First-principles data

ordered W₀.₇₅Mo₀.₂₅Si₂ (space group C2/m), -1.5% uniaxial strain along [100]
functional: PBEsol
maximum distance from W to its first-shell neighbors: 2.613 Å
mean ε_trans: 0.280 %

cubic perovskite cesium magnesium fluoride, -1.5% uniaxial strain along [111]
functional: WC
CBM effective mass: 0.43 mₑ

HfTiC2 (space group P-6m2)
functional: PBEsol+SOC
mean density of states in a window of roughly ±0.2 eV centred on EF: 0.128 states/eV per atom

Sn₂PbSi₅ (space group Cm)
functional: GFN1-xTB (tight binding)
incompressibility: 54 GPa

Hf₂ZrTaO₈ (space group Pmm2)
functional: MACE-MPA-0 (machine-learned potential)
remark: without LO-TO splitting
highest-frequency Γ mode without LO–TO splitting: 680 cm-1

Pd4GeSi (space group C2/m), -2.4% biaxial strain in the (001) plane
functional: PBE
mean density of states in a window of roughly ±0.2 eV centred on EF: 0.367 states/eV per atom

ordered SnS₀.₅Te₀.₅ (space group P4/mmm), at 1 GPa
functional: MACE-MPA-0 (machine-learned potential)
mean atomic volume: 28.5 Å3/atom

PbSiGe₂ (space group Pmm2), +1.5% uniaxial strain along [100]
functional: PBE
length of lattice vector a: 4.265 Å
lattice constant b: 4.245 Å
unit-cell parameter c: 6.055 Å
mass per unit volume: 5.764 g/cc
avg. NN distance rNN: 2.559 Å
minimum first-shell distance around Pb: 2.679 Å

HfNbN₂ (space group P2/m)
functional: r2SCAN
mean atomic volume: 11.1 Å3/atom

NbCo2Cu (space group P3m1)
functional: MACE-MPA-0 (machine-learned potential)
formation energy per atom: 0.22 eV/atom

HfGeO4 (space group I41/a), at 10 GPa
functional: LAK
remark: doubtful
orientationally averaged effective hole mass (harmonic average): 1.469 mₑ

HfTi3O8 (space group C222)
functional: PBEsol
remark: without LO-TO splitting
highest-frequency Γ mode without LO–TO splitting: 833 cm-1

CuO (cupric oxide) (space group P4₂/mmc)
functional: PBE+D3(BJ)
incompressibility: 153 GPa

ordered TaGe₀.₅Si₁.₅ (space group Amm2)
functional: BLYP
remark: without LO-TO splitting
highest-frequency Γ mode without LO–TO splitting: 298 cm-1

B1 indium nitride, at 12 GPa
functional: SevenNet-0 (machine-learned potential)
remark: without LO-TO splitting
highest-frequency Γ mode without LO–TO splitting: 339 cm-1
experiment: InN (F-43m): highest zone-centre phonon = 457 cm⁻¹ (film, Raman scattering)

W₃NbSe₂Te₆ (space group Pm)
functional: PET-MAD-S 1.6 (machine-learned potential)
remark: doubtful: it includes the strain energy of another functional's geometry
formation energy per atom: -0.30 eV/atom

YCo₄B (space group P6/mmm)
functional: r2SCAN
magnetic moment per atom: 0.75 μ_B/atom
experiment: saturation moment per atom = 0.443 μB

NiAs-type manganese telluride, -2% biaxial strain in the (0001) plane
functional: PBEsol
Fermi-surface average of vF: 3.215 10⁵ m/s
max. atomic spin moment ms: 3.851 Bohr magnetons
experiment: unstrained MnTe (NiAs type, P63/mmc): ordered moment = 5 μB (for Mn)

Zn₂InGaO₅ (space group P6₃/mmc)
functional: PBE
calculated energy gap: 1.16 eV
experiment: band gap = 3.23 eV (powder, optical gap)

TaWCN (space group Pmm2)
functional: PBE
length of lattice vector a: 2.871 Å
lattice constant b: 2.955 Å
unit-cell parameter c: 5.099 Å
mass per unit volume: 15.01 g/cc
avg. NN distance rNN: 2.205 Å
minimum first-shell distance around Ta: 2.245 Å

Pt₂CoPdGe₂Si₂ (space group Pm)
functional: MACE-MPA-0 (machine-learned potential)
lowest optical-branch frequency at the BZ center (negative for an imaginary mode): 58.68 cm-1

ordered Ga₀.₅Al₀.₅P (space group R3m), +2.4% shear strain between [0001] and [1-100]
functional: PET-OMat-S (machine-learned potential)
lowest optical-branch frequency at the BZ center (negative for an imaginary mode): 73.64 cm-1

PbSnSTe (space group Pmm2)
functional: PBE
remark: doubtful: it includes the strain energy of another functional's geometry
formation energy per atom: -0.32 eV/atom

Sn₂CO₆ (space group C222)
functional: HSE06@PBE
calculated minimum vertical band gap: 3.388 eV

β-NaFeO2-type magnesium silicon nitride, +2% biaxial strain in the (010) plane
functional: PBEsol
lowest optical-branch frequency at the BZ center (negative for an imaginary mode): 204.4 cm-1
orientationally averaged electronic relative permittivity εr,∞: 4.457

Hf₂ZrGeO₈ (space group Amm2)
functional: SevenNet-l3i5 (machine-learned potential)
mean atomic volume: 11.4 Å3/atom

Sn₂ZrTiO₆ (space group Pmm2)
functional: r2SCAN
remark: doubtful
CBM effective mass: 1.45 mₑ

CoNi₂Si₆ (space group P3̄m1), +1% biaxial strain in the (0001) plane
functional: PET-OMat-S (machine-learned potential)
mean atomic volume: 13.2 Å3/atom

Y₂InGaO₆ (space group P6̄m2)
functional: LDA
CBM effective mass: 0.37 mₑ

Bi2SbTe2S (space group P-3m1)
functional: PBE
formation energy per atom: -0.05 eV/atom

ordered GaAs₀.₂Sb₀.₈ (space group R3m), +1% biaxial strain in the (10-10) plane
functional: PBEsol
mean density of states in a window of roughly ±0.2 eV centred on EF: 0.026 states/eV per atom
E_strained − E_unstrained: 1.669 meV/atom
average in-plane stress (tensile positive): 1.070 GPa

NaTlZn₂F₆ (space group Pmm2)
functional: HSE06@PBE
calculated energy gap: 5.07 eV